DFT results

Heusler LiAg2Sn was studied in DFT-LDA, where its atomic volume equals 16.9 Å³ per atom. Measurements on LiAg2Sn (Fm-3m) find a volume of 17.90 Å³/atom (293 K, diffraction).

Within PET-OMat-S (machine-learned potential), Heusler LiNi2Ge [Fm-3m] is found to have an atomic volume of 11.4 Å³ per atom.

Within DFT (PBEsol), aluminium nitride (AlN) (at 20 GPa) is found to have an atomic volume of 9.6 Å³ per atom. As measured, AlN (P63mc) at ambient pressure has a volume of 10.43 Å³/atom (diffraction).

HfTaCN [P3m1] was studied in PW91, where its atomic volume equals 11.5 Å³ per atom.

NiAs-type nickel monotelluride [P6_3/mmc] was studied in MACE-MPA-0 (machine-learned potential), where its atomic volume equals 18.7 Å³ per atom. In the lab, it shows a volume of 18.45 Å³/atom (diffraction).

δ-Pd2Al3 was studied in DFT (PBE), where its atomic volume equals 16.3 Å³ per atom.

tetragonal RuNiAl2 [P4/mmm] was studied in DFT (PBEsol), where its atomic volume equals 12.5 Å³ per atom.

Within DFT (PBE), diamond (carbon) ((001) in-plane biaxial strain of +1%) is found to have an atomic volume of 5.8 Å³ per atom. Experiment gives unstrained C (Fd-3m) a volume of 5.67 Å³/atom (diffraction).

Within DFT (PBE), trigonal ordered AlP0.5As0.5 [P3m1] ((11-20) in-plane biaxial strain of -2.4%) is found to have an atomic volume of 21.5 Å³ per atom.

Within PET-OMAD-S (machine-learned potential), calcite (calcium carbonate) is found to have an atomic volume of 12.1 Å³ per atom. In experiments on it, the volume is 12.14 Å³/atom (diffraction).

Within DFT (PBEsol), cubic Ca3PbSe4 [Pm-3m] is found to have an atomic volume of 26.2 Å³ per atom.

tetragonal ordered Mg2Sn0.5Si0.5 [P4/mmm] was studied in DFT (PBE), where its atomic volume equals 23.7 Å³ per atom.

InAl2N3 [P3m1] was studied in PET-OMAD-S (machine-learned potential), where its atomic volume equals 12.1 Å³ per atom.

Within PET-OMAD-S (machine-learned potential), cubic KLi2Sb [Fm-3m] is found to have an atomic volume of 22.5 Å³ per atom.

rhombohedral SrHgO2 [R-3m] ((0001) in-plane biaxial strain of -0.75%) was studied in DFT-LDA, where its atomic volume equals 18.5 Å³ per atom. Experimentally, unstrained SrHgO2 (P3221) has a volume of 20.14 Å³/atom (diffraction).

hexagonal nickel monosulfide was studied in DFT (PBEsol), where its atomic volume equals 12.7 Å³ per atom. As measured, NiS (P63/mmc) has a volume of 13.71 Å³/atom (300 K, diffraction).